GaZr₄SiC₂ in P6̄m2, #187
functional: HSE03
softest optical mode frequency at q = 0 (negative if unstable): 76.46 cm⁻¹

Ti2Mg in Cmcm
functional: r2SCAN meta-GGA
softest optical mode frequency at q = 0 (negative if unstable): -74.60 cm⁻¹

orthorhombic SiSe2 in Ibam, at 0.5 GPa
functional: r²SCAN+D3(BJ)
softest optical mode frequency at q = 0 (negative if unstable): 58.23 cm⁻¹
average lattice thermal conductivity at room temperature: 6.095 W/m-K
average lattice thermal conductivity of the isotopically pure crystal at room temperature: 6.383 W/m-K

Sr₄GeS₅ in I4, #79
functional: optB88-vdW
softest optical mode frequency at q = 0 (negative if unstable): 58.95 cm⁻¹

Ca₂BeSbBi in Cmc2₁, #36
functional: r2SCAN meta-GGA
softest optical mode frequency at q = 0 (negative if unstable): 55.87 cm⁻¹
average lattice thermal conductivity at room temperature: 1.825 W/m-K
average lattice thermal conductivity of the isotopically pure crystal at room temperature: 1.835 W/m-K

PbAl₂Br₆ in R3, #146, at the lattice parameters of Ga₂PbBr₆
functional: HSE06+D3
softest optical mode frequency at q = 0 (negative if unstable): 26.40 cm⁻¹

PbSi₇C₂Ge₆ in Imm2, #44
functional: r2SCAN meta-GGA
softest optical mode frequency at q = 0 (negative if unstable): 34.02 cm⁻¹

SnZn₂Ru₄Ge in P4/mmm, #123
functional: DFT (PBEsol)
softest optical mode frequency at q = 0 (negative if unstable): 78.28 cm⁻¹
basal-plane resistivity due to electron-phonon scattering at room temperature: 16.79 micro-ohm cm
300 K lattice-scattering resistivity along c: 19.50 micro-ohm cm
λ_e-ph: 0.500
average distance an electron travels between collisions at room temperature: 4.214 nm

CuZnCa₄O₆ in C2/m, #12
functional: SevenNet-l3i5 (machine-learned potential)
softest optical mode frequency at q = 0 (negative if unstable): 66.93 cm⁻¹

In₄N₃As in P3m1, #156, -3.6% [0001] uniaxial strain
functional: SOGGA
softest optical mode frequency at q = 0 (negative if unstable): 27.14 cm⁻¹

MoInO4 in Cmmm
functional: DFT (PBEsol)
softest optical mode frequency at q = 0 (negative if unstable): -28.12 cm⁻¹

InGaNAs in Pmn2₁, #31
functional: PET-MAD-S 1.6 (machine-learned potential)
softest optical mode frequency at q = 0 (negative if unstable): 77.13 cm⁻¹

B11 AuTi, +2.4% [001] uniaxial strain
functional: DFT (PBEsol)
softest optical mode frequency at q = 0 (negative if unstable): 102.0 cm⁻¹

C40 CrSi₂
functional: DFT (PBEsol)
softest optical mode frequency at q = 0 (negative if unstable): 205.3 cm⁻¹
average lattice thermal conductivity at room temperature: 25.26 W/m-K
lattice thermal conductivity perpendicular to the c axis at room temperature: 22.58 W/m-K
lattice thermal conductivity κ_L along c at room temperature: 30.63 W/m-K
average lattice thermal conductivity of the isotopically pure crystal at room temperature: 26.71 W/m-K
experimental value: thermal conductivity = 6.28 W/(m K), thermal conductivity = 10.5 W/(m K) (single crystal, in the basal plane, 300 K, less the electrons' part), thermal conductivity = 14.5 W/(m K) (single crystal, along c, 300 K, less the electrons' part)

GaAl3P2As2 in R3m
functional: DFT (PBEsol)
softest optical mode frequency at q = 0 (negative if unstable): 59.18 cm⁻¹

W₂HfC₂ in Immm, #71
functional: DFT (PBEsol)
softest optical mode frequency at q = 0 (negative if unstable): 135.8 cm⁻¹

SnPbTe₂ in R3m, #160, +2.4% [11̄00] uniaxial strain
functional: CHGNet 0.3.0 (machine-learned potential)
softest optical mode frequency at q = 0 (negative if unstable): 12.54 cm⁻¹

ZnSrSb in C2/m, #12
functional: DFT (PBEsol)
softest optical mode frequency at q = 0 (negative if unstable): 74.89 cm⁻¹

Ca6Te2Se3 in C2/m
functional: r2SCAN meta-GGA
softest optical mode frequency at q = 0 (negative if unstable): 71.98 cm⁻¹

InCu₂LaO₄ in P3̄m1, #164, biaxially strained by +3% in the (0001) plane
functional: HISS+SOC
softest optical mode frequency at q = 0 (negative if unstable): 32.77 cm⁻¹

Mn2FeZn in F-43m
functional: r2SCAN meta-GGA
softest optical mode frequency at q = 0 (negative if unstable): 153.8 cm⁻¹

ZrScN₂ in P4/mmm, #123, uniaxial strain ∥ [110]: -1.5%, transverse dimensions constant
functional: DFT (PBEsol)
softest optical mode frequency at q = 0 (negative if unstable): 245.2 cm⁻¹

Pt₂SrBaO₆ in Amm2, #38, at the lattice parameters of BaCaPt₂O₆
functional: r2SCAN meta-GGA
softest optical mode frequency at q = 0 (negative if unstable): 92.33 cm⁻¹

TiW₂Nb₂Ta in Cmmm, #65
functional: DFT (PBEsol)
softest optical mode frequency at q = 0 (negative if unstable): 51.06 cm⁻¹